Simulation summary

InAl₂As₃ (space group P3m1, #156), on the lattice of InAl2Sb3 by DFT-PBE => C44 23.10 GPa, ν_H -0.001, longitudinal sound speed in the polycrystalline material 3.779 km/s, polycrystalline shear wave velocity 2.673 km/s, Debye temperature (elastic) 270.8 K
B4PN3 (space group P-43m) by DFT-PBEsol => C44 308.1 GPa, ν_H 0.147, Vickers hardness (empirical model) 40.38 GPa, longitudinal sound speed in the polycrystalline material 13.96 km/s, polycrystalline shear wave velocity 8.978 km/s, Debye temperature (elastic) 1515 K
CsCl-type TiRu by DFT-PBE => C44 87.86 GPa
InAlAs₂ (space group P4/mmm, #123) by PET-OMat-S (machine-learned potential) => C44 19.17 GPa, ν_H 0.317, longitudinal sound speed in the polycrystalline material 4.382 km/s, polycrystalline shear wave velocity 2.268 km/s, Debye temperature (elastic) 272.6 K
Al₄TeSe₂S (space group P3m1, #156) by PET-MAD-S 1.6+D3(BJ) (machine-learned potential) => C44 9.56 GPa
TaMoCo₆ (space group P4/mmm, #123) by EAM (force field) => C44 111.9 GPa, ν_H 0.366, longitudinal sound speed in the polycrystalline material 4.937 km/s, polycrystalline shear wave velocity 2.269 km/s, Debye temperature (elastic) 329.8 K
Al₃V₃P₈ (space group R3, #146) by PET-OMat-S (machine-learned potential) => C44 16.29 GPa
rock-salt ZnSe by DFT (LDA) => C44 41.18 GPa, ν_H 0.277, longitudinal sound speed in the polycrystalline material 4.876 km/s, polycrystalline shear wave velocity 2.706 km/s, Debye temperature (elastic) 341.8 K; vs observed: ZnSe (F-43m): longitudinal speed of sound = 4.27 km/s (298 K), transverse speed of sound = 2.46 km/s, Debye temperature = 271.7 K (calorimetric, extrapolated to 0 K); ZnSe (zinc blende, F-43m): Poisson's ratio = 0.28
TaNbC (space group P3m1, #156) by PET-OMAD-S (machine-learned potential) => C44 65.85 GPa, ν_H 0.314, longitudinal sound speed in the polycrystalline material 5.337 km/s, polycrystalline shear wave velocity 2.779 km/s, Debye temperature (elastic) 386.8 K
AgPtCu (space group P3m1) by EAM (force field) => C44 40.35 GPa, ν_H 0.346, longitudinal sound speed in the polycrystalline material 3.903 km/s, polycrystalline shear wave velocity 1.895 km/s, Debye temperature (elastic) 260.7 K
CsCd₄P₃ (space group R3̄m, #166) by PET-OMat-S (machine-learned potential) => C44 17.79 GPa, ν_H 0.259, longitudinal sound speed in the polycrystalline material 3.497 km/s, polycrystalline shear wave velocity 1.993 km/s, Debye temperature (elastic) 219.9 K
WS3 (space group Pm-3m) by RPBE => C44 24.78 GPa, ν_H 0.301, longitudinal sound speed in the polycrystalline material 5.784 km/s, polycrystalline shear wave velocity 3.087 km/s, Debye temperature (elastic) 345.2 K
NbN (space group Fm3̄m, #225) by DFT (r2SCAN) => C44 68.10 GPa; vs observed: C44 = 117 GPa (295 K, neutron scattering)
SnSi₂Ge₃ (space group I4̄m2, #119) by MACE-MPA-0 (machine-learned potential) => C44 33.75 GPa
rock-salt ZrN by DFT (LDA) => C44 125.5 GPa, ν_H 0.254, longitudinal sound speed in the polycrystalline material 8.206 km/s, polycrystalline shear wave velocity 4.715 km/s, Debye temperature (elastic) 687.4 K; vs observed: C44 = 138 GPa (295 K, neutron scattering), Poisson's ratio = 0.25, Debye temperature = 515 K (B1, calorimetric, computed per mole of metal atoms only, low-temperature specific heat)
TlAlSb2 (space group P-4m2) by DFT-PBEsol => C44 27.68 GPa, ν_H 0.295, longitudinal sound speed in the polycrystalline material 3.450 km/s, polycrystalline shear wave velocity 1.861 km/s, Debye temperature (elastic) 193.3 K